First-principles data

Task: estimate the PET-OMat-S+D3(BJ) (machine-learned potential) result for TiNiGe in Pnma (at 6 GPa).
Answer: volume per atom 13 Å^3/atom

As measured, unstrained LiNbO3 (R-3c) has a volume of 10.29 Å³/atom (diffraction).
Q: What does DFT-PBE give for paraelectric LiNbO₃ (biaxially strained by -1% in the (112̄0) plane)?
A: The volume per atom is 11 Å^3/atom.

Q: What does DFT-PBEsol give for ordered Zr₀.₅Ti₀.₅O₂ in P2/c?
A: The volume per atom is 13 Å^3/atom.

Q: What does DFT-PBEsol give for CeYCo6B4 in P6/mmm?
A: The volume per atom is 11 Å^3/atom.

Task: estimate the DFT-PBE result for WMoGeSi₃ in Amm2 (-0.75% axial strain in the [001] direction).
Answer: volume per atom 14 Å^3/atom

Task: estimate the DFT-r2SCAN result for HfTa₅C₆ in P3̄m1.
Answer: volume per atom 11 Å^3/atom

Experimentally, VO2 (P21/c) at ambient pressure has a volume of 9.79 Å³/atom (diffraction).
Q: What does DFT-PBE give for VO₂ in I4₁/amd (at 3 GPa)?
A: The volume per atom is 11 Å^3/atom.

Q: What does DFT-PBEsol give for Hf₃NbN₂ in Amm2?
A: The volume per atom is 15 Å^3/atom.